formula & space group & case & theory & remark & result & expt. \\
\hline
beta-HfB2O5 & - & temperature: 300 & DFT-HSE06 & - & lattice thermal conductivity in its best direction at 300 K by the Boltzmann equation in HSE06 15.46 W/(m K); mean lattice thermal conductivity with one isotope of each element at 300 K by the Boltzmann equation in HSE06 13.01 W/(m K); share of the heat-carrying phonons' scattering that is by four-phonon collisions at 300 K by the Boltzmann equation in HSE06 2.8 %; free path beyond which half of the heat is carried at 300 K by the Boltzmann equation in HSE06 124.3 nm; lattice thermal conductivity along a at 300 K by the Boltzmann equation in HSE06 13.63 W/(m K); lattice thermal conductivity along b at 300 K by the Boltzmann equation in HSE06 11.72 W/(m K) & - \\
MgFeGe(PO4)3 & R3c & temperature: 300 & DFT-HSE06 & without scattering by spins & lattice thermal conductivity in its best direction at 300 K by the Boltzmann equation in HSE06 3.59 W/(m K); mean lattice thermal conductivity with one isotope of each element at 300 K by the Boltzmann equation in HSE06 3.48 W/(m K); lattice thermal conductivity along a at 300 K by the Boltzmann equation in HSE06 3.59 W/(m K); lattice thermal conductivity along b at 300 K by the Boltzmann equation in HSE06 3.59 W/(m K); lattice thermal conductivity along c at 300 K by the Boltzmann equation in HSE06 3.26 W/(m K) & - \\
HgAl2SnAs4 & I-42m & temperature: 300, grain: 50 & DFT-HSE06 & - & lattice thermal conductivity in its best direction at 300 K by the Boltzmann equation in HSE06 7.35 W/(m K); mean lattice thermal conductivity with one isotope of each element at 300 K by the Boltzmann equation in HSE06 6.69 W/(m K); share of the heat-carrying phonons' scattering that is by four-phonon collisions at 300 K by the Boltzmann equation in HSE06 17.1 %; free path beyond which half of the heat is carried at 300 K by the Boltzmann equation in HSE06 85.5 nm; lattice thermal conductivity along a at 300 K by the Boltzmann equation in HSE06 7.35 W/(m K); lattice thermal conductivity along b at 300 K by the Boltzmann equation in HSE06 7.35 W/(m K) & - \\
beryllium iodide & Fdd2 & temperature: 300 & DFT-HSE06 & - & lattice thermal conductivity in its best direction at 300 K by the Boltzmann equation in HSE06 0.57 W/(m K); mean lattice thermal conductivity with one isotope of each element at 300 K by the Boltzmann equation in HSE06 0.44 W/(m K); share of the heat-carrying phonons' scattering that is by four-phonon collisions at 300 K by the Boltzmann equation in HSE06 26.0 %; free path beyond which half of the heat is carried at 300 K by the Boltzmann equation in HSE06 9.5 nm; lattice thermal conductivity along a at 300 K by the Boltzmann equation in HSE06 0.57 W/(m K); lattice thermal conductivity along b at 300 K by the Boltzmann equation in HSE06 0.44 W/(m K) & - \\
ZnMn2WN4 & Pmn2_1 & temperature: 300 & DFT-HSE06 & without scattering by spins & lattice thermal conductivity in its best direction at 300 K by the Boltzmann equation in HSE06 28.97 W/(m K); mean lattice thermal conductivity with one isotope of each element at 300 K by the Boltzmann equation in HSE06 26.71 W/(m K); lattice thermal conductivity along a at 300 K by the Boltzmann equation in HSE06 28.97 W/(m K); lattice thermal conductivity along b at 300 K by the Boltzmann equation in HSE06 19.99 W/(m K); lattice thermal conductivity along c at 300 K by the Boltzmann equation in HSE06 28.69 W/(m K) & - \\
BePtS2 & P4_2/mmc & temperature: 300 & DFT-HSE06 & - & lattice thermal conductivity in its best direction at 300 K by the Boltzmann equation in HSE06 88.71 W/(m K); mean lattice thermal conductivity with one isotope of each element at 300 K by the Boltzmann equation in HSE06 73.20 W/(m K); share of the heat-carrying phonons' scattering that is by four-phonon collisions at 300 K by the Boltzmann equation in HSE06 5.0 %; free path beyond which half of the heat is carried at 300 K by the Boltzmann equation in HSE06 223.8 nm; lattice thermal conductivity along a at 300 K by the Boltzmann equation in HSE06 88.71 W/(m K); lattice thermal conductivity along b at 300 K by the Boltzmann equation in HSE06 88.71 W/(m K) & - \\
CrF2 & Pbca & temperature: 300 & DFT-HSE06 & without scattering by spins & lattice thermal conductivity in its best direction at 300 K by the Boltzmann equation in HSE06 8.79 W/(m K); mean lattice thermal conductivity with one isotope of each element at 300 K by the Boltzmann equation in HSE06 5.57 W/(m K); lattice thermal conductivity along a at 300 K by the Boltzmann equation in HSE06 6.37 W/(m K); lattice thermal conductivity along b at 300 K by the Boltzmann equation in HSE06 8.79 W/(m K); lattice thermal conductivity along c at 300 K by the Boltzmann equation in HSE06 1.53 W/(m K) & - \\
CsCuPTe2Se & P2_1/c & - & DFT-HSE06 & - & lattice thermal conductivity in its best direction at 300 K by the Boltzmann equation in HSE06 0.33 W/(m K) & - \\
calcium metaborate-I & - & temperature: 300 & DFT-HSE06 & - & lattice thermal conductivity in its best direction at 300 K by the Boltzmann equation in HSE06 7.87 W/(m K); mean lattice thermal conductivity with one isotope of each element at 300 K by the Boltzmann equation in HSE06 4.25 W/(m K); share of the heat-carrying phonons' scattering that is by four-phonon collisions at 300 K by the Boltzmann equation in HSE06 19.1 %; free path beyond which half of the heat is carried at 300 K by the Boltzmann equation in HSE06 4.6 nm; lattice thermal conductivity along a at 300 K by the Boltzmann equation in HSE06 2.16 W/(m K); lattice thermal conductivity along b at 300 K by the Boltzmann equation in HSE06 7.87 W/(m K) & - \\
Sr3Cr2O5 & Immm & temperature: 300 & DFT-HSE06 & without scattering by spins & lattice thermal conductivity in its best direction at 300 K by the Boltzmann equation in HSE06 9.06 W/(m K); mean lattice thermal conductivity with one isotope of each element at 300 K by the Boltzmann equation in HSE06 7.09 W/(m K); lattice thermal conductivity along a at 300 K by the Boltzmann equation in HSE06 6.14 W/(m K); lattice thermal conductivity along b at 300 K by the Boltzmann equation in HSE06 9.06 W/(m K); lattice thermal conductivity along c at 300 K by the Boltzmann equation in HSE06 5.99 W/(m K) & - \\
germanium dioxide & P2/m & temperature: 300 & DFT-HSE06 & - & lattice thermal conductivity in its best direction at 300 K by the Boltzmann equation in HSE06 43.73 W/(m K); mean lattice thermal conductivity with one isotope of each element at 300 K by the Boltzmann equation in HSE06 27.35 W/(m K); share of the heat-carrying phonons' scattering that is by four-phonon collisions at 300 K by the Boltzmann equation in HSE06 2.2 %; free path beyond which half of the heat is carried at 300 K by the Boltzmann equation in HSE06 71.0 nm; lattice thermal conductivity along a at 300 K by the Boltzmann equation in HSE06 16.02 W/(m K); lattice thermal conductivity along b at 300 K by the Boltzmann equation in HSE06 43.73 W/(m K) & GeO2 (P42/mnm): thermal conductivity 52.9 W/(m K) (film, 1100 nm, along c, 300 K, time-domain thermoreflectance) \\
HoNbO3 & Ima2 & temperature: 300 & DFT-HSE06 & - & lattice thermal conductivity in its best direction at 300 K by the Boltzmann equation in HSE06 32.88 W/(m K); mean lattice thermal conductivity with one isotope of each element at 300 K by the Boltzmann equation in HSE06 22.86 W/(m K); share of the heat-carrying phonons' scattering that is by four-phonon collisions at 300 K by the Boltzmann equation in HSE06 4.5 %; free path beyond which half of the heat is carried at 300 K by the Boltzmann equation in HSE06 39.7 nm; lattice thermal conductivity along a at 300 K by the Boltzmann equation in HSE06 32.88 W/(m K); lattice thermal conductivity along b at 300 K by the Boltzmann equation in HSE06 7.18 W/(m K) & - \\